Computed values

According to r2SCAN+rVV10, HfMo2 (Fd-3m) has a formation enthalpy of -0.16 eV atom⁻¹. Experimentally, HfMo2 (Fd-3m) has a formation enthalpy of -19.2 kJ/mol, or -0.06633 eV/atom (powder, high-temperature direct synthesis calorimetry).
At the r2SCAN+rVV10 level, Ti7NbN8 (Fm-3m) shows a V/N of 9.6 A^3/atom.
According to DFT-r2SCAN, Nb5Sb4 (I4/m) has a second-largest principal plasma energy ħω_p as a fraction of the largest of 0.87, a solar absorption efficiency of a flat surface of 47 %, a light transmittance τv of a layer of thickness 10 nm under daylight illumination of 25 %, a −ε1/ε2 at 633 nm of 0.00, a R(633 nm) of 50 % and a 633 nm reflectivity contrast between light polarizations of 3 points.
At the HSEsol level, zinc-blende GaSb shows a calculated VBM–CBM gap of 0.89 eV. Experimentally, GaSb (F-43m) has a band gap of 0.7 eV (sphalerite).
At the DFT-r2SCAN level, CaFe2O4 (Cmcm) shows a largest atom-resolved magnetic moment of 3.74 μB, a volume magnetization μ0M of 0.00 T and an energy of the lowest non-ferromagnetic order relative to the ferromagnetic state of -171 meV per magnetic atom. In experiments on CaFe2O4 (Pnma), the ordered moment is 4 μB (for Fe, 4.2 K).
At the DFT-HSE06 level, Pb3(BO3)2 (C2/m) shows a calculated smallest direct gap of 3.95 eV.
At the DFT-r2SCAN level, Ho2Ir2Al (Immm) (remark: 4f levels left out) shows a calculated VBM–CBM gap of 0.00 eV.
According to DFT-HSE06, Lu2S3 (R-3c) has a calculated VBM–CBM gap of 3.52 eV. Measurements on it find a band gap of 3.18 eV (corundum).